Computed values

Ti9Al3CN2 [P-3m1, no. 164] by HSE06 hybrid DFT -> calculated band gap E_g 0.00 eV
CaPdNiGa2 [I-4m2, no. 119], under 2.5 GPa by r2SCAN meta-GGA -> calculated band gap E_g 0.00 eV
HfZrPtS3Se3 [Cm] by LDA (VWN) -> calculated band gap E_g 0.56 eV
NbNi8 [I4/mmm, no. 139], (100) plane strained biaxially by +1.5%, remaining dimensions unchanged by DFT (PBEsol) -> calculated band gap E_g 0.00 eV
BeCu2ZrS4 [P1, no. 1] by HSE06 hybrid DFT -> calculated band gap E_g 1.82 eV
RuPt [P4/mmm, no. 123], strained +3.38% in shear between [001] and [100] by HSE06 hybrid DFT -> calculated band gap E_g 0.00 eV
NbPt [Pnma, no. 62] by HSE06 hybrid DFT -> calculated band gap E_g 0.00 eV [measured: NbPt (phase not stated): band gap = 0 eV (a metal, no gap)]
Ti6IrBi [Pm-3, no. 200], under 3 GPa by HSE06 hybrid DFT -> calculated band gap E_g 0.00 eV
Cd4MgHgSe4Te2 [Pmm2, no. 25], under 6 GPa by r2SCAN0+SOC -> calculated band gap E_g 2.11 eV
CsGaSe3 [Cc, no. 9] by DFT (PBEsol) -> calculated band gap E_g 1.62 eV [measured: CsGaSe3 (P21/c): optical gap = 2.17 eV (at an unstated temperature, by diffuse reflectance, on a powder)]
NaH [P63mc, no. 186], lattice parameters set to AgH values by HSE06 hybrid DFT -> calculated band gap E_g 5.24 eV
AgCdSeF [P4/nmm, no. 129] by optB88-vdW -> calculated band gap E_g 0.00 eV
rock-salt HgS by OFR2 -> calculated band gap E_g 0.00 eV [measured: HgS (α (cinnabar), P3121): band gap = 2.03 eV (298 K, direct)]
Sc3SiS2 [Immm, no. 71], (001) in-plane biaxial strain of -0.5% by HSE06 hybrid DFT -> calculated band gap E_g 0.00 eV
ZrPt2Se6 [C2/m, no. 12], (001) in-plane biaxial strain of -1.2% by TM -> calculated band gap E_g 0.65 eV
La2PtSb2 [P63/mmc] by r2SCAN meta-GGA -> calculated band gap E_g 0.00 eV